Simulation summary

Crystal  Symmetry  Case  Method  Remark  Result  measured
Ca<sub>2</sub>Sc<sub>2</sub>O<sub>5</sub>  R-3m, #166  -  r2SCAN+rVV10  -  calculated bandgap energy 4.34 eV  -
Th2ScC2As  P63/mmc  -  r2SCAN  -  bulk elastic modulus 120 GPa  -
ordered Hf<sub>0.5</sub>Ti<sub>0.5</sub>VSi  Pmma, #51  -  r2SCAN  -  atomic volume 15.1 Å³/atom  -
cubic perovskite SrTaO<sub>3</sub>  -  -  r2SCAN+rVV10  -  atomic volume 13.0 Å³/atom  -
Ca<sub>3</sub>MgSnTe<sub>5</sub>  R3m, #160  -  r2SCAN+rVV10  -  bulk elastic modulus 44 GPa  -
Zr<sub>4</sub>ON<sub>3</sub>(201) slab  Cmmm, #65  -  r2SCAN  -  fluorine adsorption energy calculated with the r²SCAN functional -2.66 eV  -
SrAuO<sub>2</sub>  C2/m, #12  -  HSE06  -  calculated min. direct gap 2.92 eV; calculated fundamental gap including spin–orbit effects 2.79 eV  -
CsSc3HfGeN3  Cmcm  -  r2SCAN  -  enthalpy of formation -1.50 eV per atom  -
FeAsO<sub>3</sub>  R-3, #148  -  r2SCAN+U  -  largest atomic magnetic moment 3.99 Bohr magnetons; volume magnetization μ<sub>0M</sub> 0.00 T; energy of the lowest non-ferromagnetic order relative to the ferromagnetic state -21 meV per magnetic atom  -
Ti<sub>4</sub>Ni<sub>3</sub>Pd<sub>9</sub>(10-10) slab  P-6m2, #187  without spin polarization  r2SCAN  -  surface energy γ 1.99 J/m^2  -
BaSe2  C2/c  -  r2SCAN+rVV10  -  bulk elastic modulus 35 GPa  -
BaLaPd<sub>2</sub>  Pmmn, #59  -  r2SCAN  -  ρ 7.16 g/cm3; formation energy ΔE<sub>cp</sub> relative to the most competing phases 9 meV per atom; atomization energy per atom 4.25 eV per atom; electronic DOS g(E<sub>F</sub>) 0.72 per eV per atom  -
IrSbS  Pmn2<sub>1</sub>, #31  -  DD-RSH-CAM with spin-orbit coupling  -  calculated bandgap energy 1.03 eV  -
La3NBr3  I4132  (210) surface  r2SCAN+rVV10  perhaps lowered by a distortion  surface energy γ 0.64 J/m^2  -
copper(II) nitrate (Cu(NO<sub>3</sub>)<sub>2</sub>)  I4<sub>1</sub>/a, #88  -  r2SCAN+U+rVV10  -  enthalpy of formation -0.44 eV per atom  Cu(NO3)2 (phase not stated): formation enthalpy -73.4 kcal/mol (298 K)
zircon-type bismuth vanadate  -  -  HSE06  -  net magnetic moment μ 0.00 μB per atom  -
Ta<sub>4</sub>BeSi<sub>3</sub>As<sub>4</sub>  Pm, #6  -  r2SCAN  -  net magnetic moment μ 0.00 μB per atom  -
Ra<sub>2</sub>Ba<sub>2</sub>CuAsS<sub>3</sub>  P6<sub>3</sub>/mmc, #194  -  r2SCAN  -  bulk elastic modulus 46 GPa  -
Cu<sub>4</sub>ZrTe<sub>4</sub>  I-42m, #121  -  r2SCAN+rVV10  -  bulk elastic modulus 60 GPa  -
PdAlO<sub>4</sub>  I4<sub>1</sub>md, #109  -  r2SCAN  -  enthalpy of formation -1.50 eV per atom  -
germanium disulfide (GeS<sub>2</sub>)  P4<sub>2</sub>/nmc, #137  -  r2SCAN+rVV10  -  atomic volume 22.8 Å³/atom  GeS2 (I-42d): volume 22.88 Å³/atom (diffraction)
KLaNb<sub>4</sub>O<sub>12</sub>  Pmn2<sub>1</sub>, #31  -  HSE06  -  calculated bandgap energy 4.17 eV  -
Ba<sub>5</sub>Sr<sub>2</sub>O<sub>5</sub>(O<sub>2</sub>)<sub>2</sub>  I4/mmm, #139  -  r2SCAN  without LO-TO splitting  highest optical phonon frequency at Γ 940 cm^-1  -
WMoOsB  Cmc2<sub>1</sub>, #36  -  r2SCAN  -  atomic volume 12.7 Å³/atom  -
SnIrTe  P2<sub>1</sub>/c, #14  -  G₀W₀@r2SCAN (with r2SCAN's spin-orbit coupling added)  -  calculated direct QP gap (G₀W₀+SOC) 1.11 eV; calculated energy difference between the lowest direct and fundamental quasiparticle gaps (G₀W₀ including spin–orbit coupling) 0.28 eV  -
MnFe<sub>5</sub>Al<sub>2</sub>(112) slab  P-4m2, #115  -  RPBE  on (112), next to Fe and Mn  E<sub>a</sub>(N<sub>2</sub>(g) dissociative adsorption, RPBE) 0.42 eV; dissociation barrier of adsorbed N<sub>2</sub> (RPBE) 0.84 eV; E<sub>TS</sub> for N<sub>2</sub> dissociation in RPBE 0.42 eV; RPBE energy of N<sub>2</sub> fragments coadsorbed on neighboring sites -0.98 eV  -
Mg2Te3O8  C2/c  -  r2SCAN  -  atomic volume 14.6 Å³/atom  -
ordered Mg<sub>0.5</sub>Zn<sub>0.5</sub>F<sub>2</sub>(010) slab  Cmmm, #65  -  r2SCAN  -  ΔE<sub>ads</sub>(CO) with the XC functional of this run -0.51 eV  -
KZr<sub>4</sub>O<sub>3</sub>  R-3m, #166  -  r2SCAN  -  calculated bandgap energy 0.00 eV  -
LiCr4N5  C2/m  (31-2) surface  r2SCAN  -  surface energy γ 1.29 J/m^2  -
CsTi9AlSn2Sb4  P-6m2  -  r2SCAN+rVV10  -  bulk elastic modulus 39 GPa  -
uranyl hydroxide (UO<sub>2</sub>(OH)<sub>2</sub>)  Pbca, #61  (001)-oriented surface  r2SCAN+rVV10  -  surface energy γ 0.32 J/m^2  -